| formula | symmetry | functional | remark | result | expt. |
|---|---|---|---|---|---|
| α-Sr | - | OFR2 | - | volume 54.3 Å³/atom | volume 56.32 Å³/atom (diffraction) |
| Heusler Pd2ZrAl | Fm-3m | rVV10 | - | a 6.499 Å | a = 6.39 Å (L2_1, polycrystal, powder XRD Rietveld) |
| Tl3PS4 | Pnma | rev-vdW-DF2 | - | heat of formation -0.45 eV per atom | - |
| FeGe(OH)6 | P1 | r²SCAN | - | E_coh 4.07 eV per atom | - |
| CuSiO3·H2O | R-3 | r²SCAN0 | - | elastic modulus C33 188 GPa; elastic modulus C44 48.0 GPa; elastic modulus C66 45.5 GPa | - |
| full-Heusler Co2FeGe | - | r²SCAN+D4 | - | magnetization M 1.50 μ_B/atom | saturation moment per atom 1.39 μB (at 4.2 or 5 K) |
| spinel MnFe2O4 | Fd-3m | HSE06+D3 | D3 may have made this false | μ_spin(Mn) 3.93 Bohr magnetons; μ_spin(Fe) 4.02 Bohr magnetons | ordered moment 4.6 μB (spinel, for Mn, 4.2 K, tetrahedral A site, neutron diffraction), ordered moment 4.6 μB (spinel, powder, for Fe, 4.2 K, mean over octahedral B site, mostly Fe, some Mn, neutron diffraction) |
| SbSeI | Pnma | r²SCAN+rVV10 | - | volume 32.0 Å³/atom | volume 31.15 Å³/atom (diffraction) |
| alpha-Ti3AlC2 | - | revTPSS | the same as without the splitting, since it is a metal in revTPSS | frequency of the highest optical mode at Γ with LO–TO splitting 671 cm⁻¹ | - |
| antifluorite Li2Se | - | rVV10 | - | heat of formation -1.30 eV per atom | formation enthalpy -442.3 kJ/mol, or -1.528 eV/atom (calorimetry) |
| B20 CoSi | P213 | PBE | - | elastic modulus C33 367 GPa; elastic modulus C44 120 GPa; elastic modulus C66 120 GPa | C44 115.9 GPa (single crystal, 300 K) |
| Magnéli phase W10O29 | - | r²SCAN+D3 | - | μ_spin(W) 0.00 Bohr magnetons | - |
| tetragonal MgF2 | - | vdW-DF3-opt2 | - | heat of formation -3.71 eV per atom | formation enthalpy -1124 kJ/mol (298 K, experimental value from the JANAF tables) |
| c-In2O3 | - | r²SCAN | - | compression modulus 168 GPa | bulk modulus 194 GPa (powder, XRD equation of state) |
| VCl3 | R-3 | r²SCAN | - | theoretical direct band gap 0.67 eV | VCl3 (R-3): band gap 2.08 eV (film, 1 layer, 4.3 K, scanning tunnelling spectroscopy) |
| Magnéli phase V5O9 | P-1 | PBE0 | - | magnetization M 0.50 μ_B/atom | - |